HSE06 run on tetragonal Sr5Ag2O8 [I4/mmm, No. 139] finished: computed least direct gap = 2.34 eV, computed band gap with spin-orbit coupling = 2.30 eV
HSE06 run on cubic LaPdF6 [Fm-3m, No. 225] finished: computed least direct gap = 2.37 eV
HSE06 run on monoclinic KAgZrSeS2 [P2_1/m, No. 11] finished: computed least direct gap = 1.17 eV, computed band gap with spin-orbit coupling = 1.09 eV
HSE06 run on triclinic Co3F8·2H2O [P-1, No. 2] finished: computed least direct gap = 1.91 eV
HSE06 run on LaMo2SbO9 [C2/c] finished: computed least direct gap = 4.37 eV, computed band gap with spin-orbit coupling = 4.31 eV, computed least direct gap with spin-orbit coupling = 4.36 eV
HSE06 run on monoclinic CsCeSnS4 [P2_1/m, No. 11] finished: computed least direct gap = 3.29 eV
HSE06 run on C2H8N4O6Zn [P-1] finished: computed least direct gap = 5.90 eV, computed band gap with spin-orbit coupling = 5.86 eV
HSE06 run on orthorhombic RbMg2Cd2Sb3 [Pmmm, No. 47] finished: computed least direct gap = 0.80 eV, computed band gap with spin-orbit coupling = 0.61 eV, computed least direct gap with spin-orbit coupling = 0.61 eV
r²SCAN+rVV10 run on K2LiZnBr5 [Cmc21] finished: computed least direct gap = 3.41 eV
HSE06 run on trigonal Cs2Bi2Ga2O7 [P-3m1, No. 164] finished: computed least direct gap = 4.72 eV, computed band gap with spin-orbit coupling = 4.58 eV, computed least direct gap with spin-orbit coupling = 4.65 eV
GW (G0W0 from r²SCAN) run on Ga2SbAs [I-42d] finished: computed least direct gap = 1.08 eV, quasiparticle weight at valence top = 0.77, quasiparticle weight at conduction bottom = 0.77, computed band gap with spin-orbit coupling = 0.93 eV, computed least direct gap with spin-orbit coupling = 0.93 eV [experiment: GaAs0.5Sb0.5 (alloy, F-43m): band gap 0.81 eV]
HSE06 run on triclinic Ag2ZrSe3 [P1, No. 1] finished: computed least direct gap = 1.67 eV, computed band gap with spin-orbit coupling = 1.41 eV
HSE06 run on tetragonal KHgF4 [I4/mcm, No. 140] finished: computed least direct gap = 2.39 eV, computed band gap with spin-orbit coupling = 2.30 eV
HSE06 run on orthorhombic MnScInS4 [Imma, No. 74] finished: computed least direct gap = 0.87 eV
HSE06 run on K4AsBr [I41/amd] finished: computed least direct gap = 0.83 eV, computed band gap with spin-orbit coupling = 0.70 eV
GW (G0W0 from r²SCAN) run on orthorhombic MgSeO4 (magnesium selenate) [Pnma, No. 62] finished: computed least direct gap = 7.26 eV, quasiparticle weight at valence top = 0.79, quasiparticle weight at conduction bottom = 0.84, computed band gap with spin-orbit coupling = 7.16 eV, computed least direct gap with spin-orbit coupling = 7.26 eV
HSE06 run on orthorhombic CsCuNpTe3 [Cmcm, No. 63] finished: computed least direct gap = 1.47 eV
GW (G0W0 from HSE06) run on orthorhombic BiInO4 [Cmmm, No. 65] finished: computed least direct gap = 1.27 eV, quasiparticle weight at valence top = 0.74, quasiparticle weight at conduction bottom = 0.81
HSE06 run on orthorhombic CsBi3Se5 [Pnma, No. 62] finished: computed least direct gap = 1.62 eV, computed band gap with spin-orbit coupling = 0.89 eV, computed least direct gap with spin-orbit coupling = 0.99 eV
HSE06 run on monoclinic BaCu3V2O8(OH)2 [C2/m, No. 12] finished: computed least direct gap = 3.60 eV
HSE06 run on K3TaSe2S2 [Fmm2] finished: computed least direct gap = 3.14 eV, computed band gap with spin-orbit coupling = 3.10 eV, computed least direct gap with spin-orbit coupling = 3.10 eV
HSE06 run on pretulite (scandium orthophosphate) finished: computed least direct gap = 6.99 eV, computed band gap with spin-orbit coupling = 6.70 eV [experiment: optical gap 7.0 eV (single crystal, excitonic)]
HSE06 run on Tl3SrMn2Cl9 [P-3m1] finished: computed least direct gap = 4.74 eV, computed band gap with spin-orbit coupling = 4.39 eV
r²SCAN run on orthorhombic Ca2IrO4 [Pbca, No. 61] finished: computed least direct gap = 0.31 eV, computed band gap with spin-orbit coupling = 0.00 eV
r²SCAN run on rhombohedral Ca3TeO6 (calcium orthotellurate) [R-3, No. 148] finished: computed least direct gap = 4.76 eV, computed band gap with spin-orbit coupling = 4.36 eV
HSE06 run on orthorhombic LiBH4 (lithium tetrahydroborate) [Ama2, No. 40] finished: computed least direct gap = 7.54 eV, computed band gap with spin-orbit coupling = 6.75 eV
r²SCAN+rVV10 run on monoclinic RbSr2PuBr8 [P2/m, No. 10] finished: computed least direct gap = 1.10 eV, computed band gap with spin-orbit coupling = 0.94 eV
r²SCAN+rVV10 run on orthorhombic TlBaNbS4 [Pnma, No. 62] finished: computed least direct gap = 2.35 eV, computed band gap with spin-orbit coupling = 2.31 eV
r²SCAN run on monoclinic K3La(PO4)2 [P2_1/m, No. 11] finished: computed least direct gap = 5.29 eV
HSE06 run on monoclinic NaIrCl6 [C2/c, No. 15] finished: computed least direct gap = 1.04 eV
HSE06 run on LiNpSe2 [R-3m] finished: computed least direct gap = 1.53 eV
HSE06 run on tetragonal BaCuAs [I4_1md, No. 109] finished: computed least direct gap = 0.74 eV, computed band gap with spin-orbit coupling = 0.71 eV, computed least direct gap with spin-orbit coupling = 0.73 eV